DFT results

When the (111) facet of γ′-GaNi3 (4.1 Å thin film) is calculated with DFT (PBEsol), the average DOS within approximately ±0.2 eV of the Fermi level is 1.280 states/eV per atom, the DOS spin polarization near E_F is -58.29 % and the largest atomic spin magnetic moment is 0.380 Bohr magnetons.
We ran PET-MAD-S 1.6 (machine-learned potential) on the (100) facet of Cu2Sb (dicopper antimonide) [P4/nmm, No. 129] (5.9 Å thin film) and found that its surface energy is 0.93 J m⁻².
We ran HSE06 hybrid DFT on a sheet of orthorhombic germanium(II) selenide (1-layer) and found that its computed lowest direct band-gap energy E_dir is 1.591 eV. In experiments on GeSe (Pnma), the smallest direct gap is 1.52 eV (nanostructure, 4 layers, diffuse reflectance).
We ran HSE06@PBE on the (110) facet of zinc-blende indium monophosphide (8.3 Å thin film) and found that its computed lowest direct band-gap energy E_dir is 1.936 eV. In the lab, bulk InP (sphalerite, F-43m) shows a band gap of 1.3 eV.
We ran SCAN on phenacite-type trigermanium tetranitride and found that its computed electronic band gap is 2.55 eV.
We ran DFT (PBEsol) on the (110) surface of ZrTaC2 [P4/mmm] (6.9 Å film) and found that its computed electronic band gap is 0.00 eV.
When Sn2Ge3SiN8 [Pm, No. 6] is calculated with DFT (PBE), the lattice parameter a is 8.214 Å, the lattice constant b is 3.189 Å, the c-axis length is 8.269 Å, the crystallographic density D_x is 5.189 g/cm^3, the mean nearest-neighbour distance is 1.851 Å and the conventional unit cell angle β is 118.4 deg.
When the (010) surface of TaNbO5 [P21/m] (7.7 Å film) is calculated with DFT (PBEsol), the conduction band minimum below the vacuum level is 4.09 eV.
When the (100) facet of AlGa2NP2 [Imm2, No. 44] (7.3 Å thin film) is calculated with PBE0@PBE, the conduction band minimum below the vacuum level is 4.08 eV.
We ran DFT (PBE) on rock-salt lead monoselenide and found that its B_0 is 47 GPa. When it is measured, the bulk modulus is 50 GPa.
We ran DFT (PBEsol) on the (11-20) facet of NbZrHfN3 [P3m1, No. 156] (9.5 Å thin film) and found that its electron work function is 3.21 eV.
We ran PET-OMat-S (machine-learned potential) on Al2GaInSb4 [Cm, No. 8] and found that its B_0 is 44 GPa.